With PBEsol, we obtain for Nb3In (Cmcm) an atomic volume of 18.2 Å³ per atom. Experimentally, Nb3In (Pm-3n) has a volume of 18.64 Å³/atom (diffraction).
With r²SCAN, we obtain for TiAu2 (No. 139) (+1.6% uniaxial strain parallel to [100]) an atomic volume of 16.9 Å³ per atom. Experiment gives unstrained TiAu2 (I4/mmm) a volume of 16.74 Å³/atom (diffraction).
Calculations on RbZn4P2As (No. 123) with HSE06 yield an atomic volume of 21.8 Å³ per atom.
With OFR2, we obtain for LiPd2Cu9 (P-3m1) an atomic volume of 12.0 Å³ per atom.
Calculations on Ba3MgO4 (No. 65) with r²SCAN yield an atomic volume of 18.8 Å³ per atom.
Calculations on Rb2Ga2SiGe (No. 187) with MACE-MPA-0 (machine-learned potential) yield an atomic volume of 29.9 Å³ per atom.
Calculations on SnZr3S8 (No. 12) with HSE06+D3(BJ) yield an atomic volume of 21.5 Å³ per atom.
With r²SCAN, we obtain for LuGaSe2 (No. 166) an atomic volume of 25.6 Å³ per atom.